Calculated properties

[PET-OMAD-S (machine-learned potential)] Ga6Sb3SeS2 (space group C2/m, #12): incompressibility = 63 GPa
[EV93] Ag2PbGeCl6 (space group R3, #146): me* = 1.04 m_0
[DFT-PBEsol] BaPt2In2 (space group I4/mmm, #139): phonon-limited basal-plane resistivity at 300 K = 16.27 μΩ·cm, phonon contribution to the c-axis resistivity at 300 K = 24.08 μΩ·cm, λep = 0.449, electronic mean free path ℓ at 300 K = 7.241 nm
[DFT-PBEsol] Sc3Cu2In (space group P4/mmm, #123): atomic volume = 18.2 Å³/atom
[DFT-PBEsol] BaMg2Cu (space group R3m, #160): lowest optical phonon frequency at Γ (imaginary shown as negative) = 70.92 cm^-1, phonon-limited basal-plane resistivity at 300 K = 23.63 μΩ·cm, phonon contribution to the c-axis resistivity at 300 K = 65.88 μΩ·cm, λep = 0.491, electronic mean free path ℓ at 300 K = 5.466 nm
[DFT-r2SCAN] PdNi2AgSn2 (space group Cmmm, #65), +0.8% (100) biaxial strain: atomic volume = 17.9 Å³/atom
[N12] TiZrW2Si2 (space group I4mm, #107): atomic volume = 16.2 Å³/atom
[DD-r2SCANH] ZnGa2Se3Te (space group P1, #1): computed band gap = 2.40 eV
[DFT-r2SCAN] Zn2Cd3HgO6 (space group P1, #1): polycrystalline shear modulus in the Voigt-Reuss-Hill approximation = 19.23 GPa, isotropic Young's modulus in the Voigt–Reuss–Hill (VRH) scheme = 54.69 GPa, highest zone-center phonon frequency of the computed cell = 516.6 cm^-1, ν (Hill average) = 0.422, aggregate compressional wave velocity VP = 4.465 km/s, speed of sound (shear waves, polycrystal) = 1.639 km/s
[HSEsol] CaNi2P2 (space group I4/mmm): N(E) within ~0.4 eV of EF = 0.310 states/eV per atom
[DFT-r2SCAN] Cs2NaCdF6 (space group Fm-3m, #225), pressurized to 4 GPa: atomic volume = 16.4 Å³/atom
[WC] La3P2Te (space group Immm, #71): computed band gap = 0.00 eV
[r2SCAN+D3(BJ)] 3R-MoSSe (space group R3m), at 2 GPa: volume strain εV = -3.713 %
[r2SCAN-L] Li2ZnGeS4 (space group I-42m, #121) (remark: doubtful): hole conductivity effective mass (directional harmonic mean) = 1.466 m_0
[DFT-PBEsol] delafossite CuGaO2, under uniaxial strain of +1.6% in the [0001] direction, other dimensions fixed (remark: without LO-TO splitting): highest phonon wavenumber at q = 0 (without LO–TO splitting) = 674 cm^-1; vs experiment: unstrained CuGaO2 (rhombohedral delafossite, R-3m): highest zone-centre phonon = 729 cm⁻¹ (Raman spectroscopy)
[DFT-r2SCAN] CdIn2SiO6 (space group R-3, #148): hole conductivity effective mass (directional harmonic mean) = 1.586 m_0
[DFT-r2SCAN] Hf2WAl3 (space group R-3m, #166): atomic volume = 17.4 Å³/atom
[RPA@r2SCAN] NaLaSn2O6 (space group R3) (remark: doubtful: it includes the strain energy of another functional's geometry): E_f = -2.37 eV/atom
[DFT-r2SCAN] CsRbCaCl4 (space group I4mm, #107), +2.4% (001) biaxial strain (remark: without LO-TO splitting): highest phonon wavenumber at q = 0 (without LO–TO splitting) = 250 cm^-1
[HISS] WRu3Al2 (space group P4/mmm, #123), -1% (100) biaxial strain: computed band gap = 0.00 eV
[DFT-HSE06] CuAlSnS4 (space group I-4, #82): ρ = 3.626 g/cm^3, nearest-neighbor distance averaged over all atoms = 2.298 angstrom, unit-cell parameter a = 5.397 angstrom, unit-cell edge length c = 10.61 angstrom, average nearest-neighbor distance at the 3-coordinate S site = 2.340 angstrom; vs experiment: CuAlSnS4 (spinel, Fd-3m): density = 4.171 g/cm³ (X-ray density)
[HISS+SOC] Hg5S4Te (space group R3m, #160): atomic volume = 26.8 Å³/atom
[DFT-PBEsol] AgAuSnO2 (space group C2/c): me* = 0.42 m_0
[DFT-PBEsol] RuRh2Ag (space group P3m1, #156): E_f = 0.21 eV/atom
[DFT-HSE06] Ba2CuO3 (space group Immm), +0.5% uniaxial strain along [001]: N(E) within ~0.2 eV of EF = 0.089 states/eV per atom, E(ε) − E(0) = 0.164 meV/atom, uniaxial stress σ (positive in tension) = 0.556 GPa
[GFN1-xTB (tight binding)] In2AlP2As (space group I-4m2, #119), -0.8% (001) biaxial strain (remark: without LO-TO splitting): highest phonon wavenumber at q = 0 (without LO–TO splitting) = 371 cm^-1
[DFT-PBEsol] Ir2Ni4In2BC (space group I4/mmm, #139): lowest optical phonon frequency at Γ (imaginary shown as negative) = 50.72 cm^-1
[HSEsol] ZrTiLiIn (space group P4mm, #99): N(E) within ~0.2 eV of EF = 0.342 states/eV per atom
[DFT-PBEsol] HgO (space group P63mc), on the lattice of CdO: N(E) within ~0.2 eV of EF = 0.097 states/eV per atom
[DFT-PBEsol] FeTaF6 (space group Fm-3m, #225), uniaxially strained by -1% along [001]: magnetization M = 0.38 μ_B/atom
[SCAN] CdO (space group Fm-3m), +2.4% biaxial strain in the (001) plane: N(E) within ~0.2 eV of EF = 0.076 states/eV per atom, E(ε) − E(0) = 8.826 meV/atom, average in-plane normal stress (+ tensile, − compressive) = 4.298 GPa
[DFT-PBEsol] HfIrAg2 (space group P4/mmm, #123): atomic volume = 16.8 Å³/atom